Calculated properties

Within r²SCAN, HfO4Sn (P2/c) is found to have a density of 8.27 g/cm³, an energy above competing phases of 29 meV/atom and a cohesive energy of 6.30 eV/atom. orthorhombic perovskite scandium aluminate was studied in HSE06, where its calculated band gap equals 6.57 eV. Within r2SCAN+rVV10, Ag2MgSe4Si (Pc) is found to have a volume of 24.8 Å³/atom. MgPm2Se4 (Fd-3m) was studied in the study of doping limits (r2SCAN+rVV10, against HSE06's band edges), where its n-type doping limit below the conduction-band bottom equals -0.85 eV and its p-type doping limit above the valence-band top equals 0.61 eV. Within r²SCAN, Ge2Li2Pr (I4/mmm) is found to have a shear modulus of 43 GPa and a Young's modulus of 100 GPa. Within r²SCAN, the (311) surface of Nb4Ni2C (Fd-3m) (no spin) is found to have a surface energy of 2.88 J/m2. Within HSE06, N8Nb4RaSr (P-31m) is found to have a calculated least direct gap of 3.44 eV. Within HSE06+D3, B32N31P (Imm2) is found to have a magnetic moment of 0.00 μB/atom. Within r2SCAN+rVV10, H4N2TeZn (P2_1) is found to have a volume of 12.8 Å³/atom. When H4N2TeZn (P21) is measured, the volume is 13.15 Å³/atom (293 K, diffraction). Cu2InSe3 (Cc) was studied in r2SCAN+rVV10, for its lowest face, where its surface energy equals 0.59 J/m² and its work function equals 5.39 eV. A (103) slab of Br2CdCl2Tl2 (I4/mmm) was studied in r2SCAN+rVV10 (remark: perhaps lowered by a distortion), where its surface energy equals 0.29 J/m2. NiCr2O4 (nickel chromite) (I4_1md) was studied in r²SCAN, where its calculated band gap equals 1.48 eV. When NiCr2O4 (spinel, Fd-3m) is measured, the optical gap is 1.8 eV (ceramic, 298 K, UV-Vis absorption).